First-principles data

## monoclinic vanadium chromium selenide (VCrSe2) (C2/m), ε_biax = +2% in the (001) plane
PBE results
maximum first-shell bond length around selenium: 2.699 angstrom
strain along the (001) plane normal: -2.059 %

## WHfSi2O8 (Imm2), -1% biaxial strain in the (001) plane
r2SCAN results
elastic strain energy: 3.231 meV per atom
average in-plane stress (σxx + σyy)/2 (tensile > 0): -4.945 GPa

## tetragonal cerium copper germanide (CeCu2Ge2) (I4/mmm)
PBEsol results
remark: doubtful
DOS within ~0.2 eV of EF: 1.198 states/eV per atom
spin polarisation of the electronic states near the Fermi level: 63.91 %

## β-Ag8SnSe6, ε_biax = +1.5% in the (001) plane
PBE results
maximum first-shell bond length around selenium: 2.932 angstrom
strain along the (001) plane normal: -2.116 %

## orthorhombic scandium tantalum aluminum arsenide (ScTaAlAs) (Pmmn)
r2SCAN results
density: 7.070 g cm⁻³
mean NN distance: 2.629 angstrom
unit-cell edge length a: 3.466 angstrom
unit-cell edge length b: 5.360 angstrom
c: 8.288 angstrom
⟨d⟩ from the Al site to its 6 NNs: 2.744 angstrom

## cubic cesium rubidium gallium fluoride (Cs2RbGaF6) (Fm-3m)
PBE results
density: 4.348 g cm⁻³
mean NN distance: 2.305 angstrom
unit-cell edge length a: 9.350 angstrom
⟨d⟩ from the Rb site to its 6 NNs: 2.722 angstrom
experiment: a = 9.129 Å (cubic Fm-3m)

## rock-salt TiC (Fm-3m), pressurized to 5 GPa
GFN1-xTB (tight binding) results
average volume per atom: 9.6 Å3/atom
experiment: TiC (Fm-3m) at ambient pressure: volume 10.13 Å³/atom (diffraction)

## BZT (Ba3ZnTa2O9)
r2SCAN results
average volume per atom: 13.8 Å3/atom